We ran SCAN on the Ru-Bi compound RuBi2 (space group Fm-3m) and found that its calculated bandgap energy is 0.0 eV.
We ran HSE06+BSE on H4Hg2As2BrCl (space group Pmm2) and found that its refractive index at λ = 589 nm from the Bethe–Salpeter equation is 2.503.
We ran MS-PBEl on the Ag-Cu-Bi compound AgCuBi (space group I4/mmm) and found that its calculated bandgap energy is 0.0 eV.
We ran DFT (r2SCAN) on the Ti-Cu compound Ti3Cu5 (space group Cmmm) (fixed Ti3Co5 cell) and found that its electronic density of states near the Fermi level (within about 0.2 eV) is 0.874 states/eV per atom.
When Rb2SeI6 (space group Fm-3m) is calculated with HSEsol, the calculated minimum vertical band gap is 1.708 eV, the shear modulus (VRH average) is 6.15 GPa, the Hill-averaged Young's modulus is 15.89 GPa, the C11 is 18.11 GPa, the C12 is 10.10 GPa and the C44 is 8.19 GPa.
When HfTi2SnS8 (hafnium titanium tin sulfide) (space group P3m1) is calculated with rVV10, the volume per atom is 22 Å^3/atom.
When C7H3F2N (space group P21/m) (2 GPa) is calculated with mBJ (remark: doubtful), the mh* (harmonic average over directions) is 2.586 m0.
We ran r²SCAN+SOC on Na2ThSb2 (sodium thorium antimonide) (space group P-3m1) (under +0.75% shear between [1-100] and [11-20]) and found that its calculated minimum vertical band gap is 1.381 eV.
We ran DFT (r2SCAN) on Al7GaP2As6 (space group Pm) and found that its formation energy per atom is -0.6 eV atom⁻¹.
We ran DFT (r2SCAN) on the Ti-Nb-Al compound Ti3NbAl2 (space group P4/mmm) and found that its mass density is 4.837 g/cm^3, its mean nearest-neighbour distance is 2.779 Å, its lattice parameter along the a axis is 3.257 Å, its c-axis length is 9.402 Å and its average distance from the Nb site to its 14 nearest neighbors is 2.957 Å.
In the lab, unstrained Hf3N4 (I-43d) shows a band gap of 1.8 eV (at an unstated temperature, by x-ray absorption and emission). When cubic Hf3N4 (space group I-43d) (-2.4% uniaxial strain along [111]) is calculated with hybrid DFT (HSE06), the calculated bandgap energy is 2.0 eV.
We ran hybrid DFT (HSE06) on Li5NBr2 (space group Immm) and found that its electron band mass is 0.36 m0.